With DFT-PBE, we obtain for CsSbS2 (P21/c) a lattice constant a of 7.953 Å, a lattice constant b of 9.916 Å, a lattice constant c of 7.217 Å and a cell angle β of 102.25 degrees. As measured, CsSbS2 (P21/c) has a = 7.715, c = 7.059 Å (structure determination, on the paper's own axes).